Simulation summary

We ran r2SCAN+D3(BJ)-ATM on SnSiO4 in Cmmm, No. 65 and found that its G_VRH is 141.9 GPa and its VRH Young's modulus is 360.9 GPa.
When NbAs in I41md is calculated with SevenNet-l3i5 (machine-learned potential), the G_VRH is 71.40 GPa, the VRH Young's modulus is 189.0 GPa, the elastic stiffness constant C11 is 270.0 GPa, the elastic stiffness constant C12 is 168.8 GPa, the elastic stiffness constant C13 is 138.7 GPa and the elastic stiffness constant C33 is 203.4 GPa.
When BiRuO3 in R3c is calculated with MACE-MPA-0 (machine-learned potential), the G_VRH is 36.34 GPa, the VRH Young's modulus is 99.26 GPa, the elastic stiffness constant C11 is 211.4 GPa, the elastic stiffness constant C12 is 155.1 GPa, the elastic stiffness constant C13 is 92.61 GPa and the elastic stiffness constant C33 is 116.0 GPa.
When Sr2TiGeO6 in Fm-3m, No. 225 is calculated with MACE-MPA-0 (machine-learned potential), the G_VRH is 111.4 GPa, the VRH Young's modulus is 273.7 GPa, the elastic stiffness constant C11 is 295.6 GPa, the elastic stiffness constant C12 is 103.7 GPa and the elastic stiffness constant C44 is 123.2 GPa.
When SnGe2S3 in P-3m1, No. 164 is calculated with PBEsol, the G_VRH is 44.82 GPa, the VRH Young's modulus is 110.1 GPa, the elastic stiffness constant C11 is 122.6 GPa, the elastic stiffness constant C12 is 27.97 GPa, the elastic stiffness constant C13 is 49.82 GPa and the elastic stiffness constant C33 is 108.7 GPa.
When silver (Ag) is calculated with CHGNet 0.3.0 (machine-learned potential), the G_VRH is 16.85 GPa, the VRH Young's modulus is 46.97 GPa, the elastic stiffness constant C11 is 87.57 GPa, the elastic stiffness constant C12 is 66.98 GPa, the elastic stiffness constant C44 is 23.43 GPa and the VRH Poisson's ratio is 0.394. Measurements on it find a shear modulus of 30 GPa (fcc), a Young's modulus of 82.7 GPa (fcc), a C11 of 124 GPa (single crystal, 300 K), a C12 of 97.3 GPa (0 K, adiabatic), a C44 of 46.1 GPa and a Poisson's ratio of 0.37 (polycrystal, 295 K).
When ReNiGe in F-43m is calculated with MACE-MPA-0 (machine-learned potential), the G_VRH is 26.03 GPa, the VRH Young's modulus is 74.75 GPa, the elastic stiffness constant C11 is 214.2 GPa, the elastic stiffness constant C12 is 185.7 GPa, the elastic stiffness constant C44 is 38.97 GPa and the VRH Poisson's ratio is 0.436.
We ran PBEsol on niobium nitride (NbN) in I41md, No. 109 and found that its G_VRH is 243.8 GPa, its VRH Young's modulus is 589.8 GPa, its elastic stiffness constant C11 is 722.6 GPa, its elastic stiffness constant C12 is 164.6 GPa and its elastic stiffness constant C13 is 159.1 GPa. In the lab, NbN (hexagonal epsilon, P63/mmc) shows a shear modulus of 201 GPa (ceramic, 300 K, ultrasonic measurements). In the lab, NbN (ε, hexagonal, P63/mmc) shows a Young's modulus of 480 GPa.
When ZrNb2 in Fd-3m is calculated with PET-OMat-S (machine-learned potential), the G_VRH is 20.25 GPa, the VRH Young's modulus is 57.79 GPa, the elastic stiffness constant C11 is 152.8 GPa, the elastic stiffness constant C12 is 120.5 GPa, the elastic stiffness constant C44 is 23.58 GPa and the VRH Poisson's ratio is 0.427.
We ran MACE-MPA-0 (machine-learned potential) on IrPtCu2Al8 in C222, No. 21 and found that its G_VRH is 52.50 GPa and its VRH Young's modulus is 140.9 GPa.
We ran MACE-MPA-0 (machine-learned potential) on NaCl-type barium telluride and found that its G_VRH is 18.90 GPa, its VRH Young's modulus is 47.07 GPa, its elastic stiffness constant C11 is 72.75 GPa, its elastic stiffness constant C12 is 9.84 GPa, its elastic stiffness constant C44 is 13.26 GPa and its VRH Poisson's ratio is 0.245.
When aluminum oxyiodide (AlOI) in Pmmn, No. 59 is calculated with optB88-vdW, the G_VRH is 29.56 GPa, the VRH Young's modulus is 73.24 GPa and the VRH Poisson's ratio is 0.239.